Computed values

Zr3NbCu8Si8 in P4/mmm, #123; DFT (r2SCAN); density 6.49 g/cm³; energy above competing phases 65 meV/atom; cohesive energy 5.01 eV/atom; states at Fermi level 0.36 per eV per atom
Cu2MoO4 in Fddd, #70; DFT (r2SCAN); energy of formation -1.36 eV per atom
RbY3In2Se6 in P-1, #2; r²SCAN+rVV10; shear modulus 20 GPa; Young's modulus 47 GPa
scheelite-type thorium orthogermanate; DFT (r2SCAN); volume 12.8 Å³ per atom [measured: ThGeO4 (I41/amd): volume 14.24 Å³/atom (diffraction)]